Calculated properties

Calculations on ThMn3Al2 in P6/mmm with r²SCAN yield a bulk modulus B0 of 76 GPa.

Calculations on CuO in P42/m with HSE06 yield a theoretical band gap of 2.6 eV.

With r2SCAN+U, we obtain for Na6Li2Co5MnW6O28 in Cm a calculated density of 5.31 g/cc and an energy above the lowest-energy combination of other phases of 88 meV per atom.

Calculations on Y4B3C4 in P-1 with r2SCAN+rVV10 yield a calculated density of 4.77 g/cc, an energy above the lowest-energy combination of other phases of -10 meV per atom, an E_coh of 6.72 eV/atom and a total density of states (TDOS) at EF of 0.17 per eV per atom.

With r²SCAN, we obtain for MnRuCu3As in P4/nmm a formation enthalpy of 0.0 eV/atom.

With r²SCAN, we obtain for Si3As2 in P63/mmc a volume of 37 Å³/atom.

In the lab, CaMn2P2 (P-3m1) shows an ordered moment of 4.2 μB (for Mn, give or take 0.5, at a low temperature, by neutron diffraction, on a single crystal). With r2SCAN+rVV10, we obtain for CaMn2P2 in I4/mmm a max. atomic moment of 3.49 μB, a volume magnetization μ0M of 0.00 T and an energy gain of the FM state over the most stable alternative spin configuration of -271 meV per magnetic atom.

With r²SCAN, we obtain for Lu2FeCoC2 in P-4m2 a theoretical band gap of 0.0 eV.